First-principles data

With r²SCAN+rVV10, we obtain for SiO2 (P2_1) a theoretical energy band gap of 6.44 eV. Measurements on SiO2 (P3221) find an optical gap of 9.65 eV (low-loss EELS onset).
With r²SCAN+rVV10, we obtain for CaSbIO7 (Imma) an E_f of -1.40 eV atom⁻¹.
Calculations on HoGa2 (Imma) with a learned potential, quasi-harmonic to first order, on a structure that the potential relaxed and DFT didn't yield a mean linear thermal expansivity at 300 K calculated with a machine-learned force field (MLFF) of 14.3 ×10⁻⁶ K⁻¹, a mean linear thermal expansion coefficient from 300 to 1000 K predicted by a machine-learning potential of 14.7 ×10⁻⁶ K⁻¹, a Grüneisen parameter γ at 300 K (MLIP) of 1.71, a thermal pressure coefficient αK_T at 300 K (MLIP) of 3.48 MPa/K, a linear thermal expansion coefficient along the a axis at 300 K from a machine-learning potential of 12.4 ×10⁻⁶ K⁻¹ and a linear thermal expansion coefficient along the b axis at 300 K from a machine-learned potential of 17.7 ×10⁻⁶ K⁻¹.
With r²SCAN+rVV10, we obtain for TlBa2BiS4 (P2/c) a magnetic moment per atom of 0.00 μ_B/atom.
Calculations on Bi2Ca2Ba (P-3m1) with r²SCANh yield a theoretical energy band gap of 1.86 eV.
With DFT (r2SCAN), we obtain for CaPa2N4 (Cmcm) (remark: without LO-TO splitting) a highest-frequency Γ mode without LO–TO splitting of 700 cm^-1.
Calculations on RhSiP (F-43m) with DFT (PBEsol) yield a volume per atom of 14.9 Å³/atom.
With DFT (r2SCAN), we obtain for SbAsO4 (Pnma) a static dielectric constant ε0 of 17.2.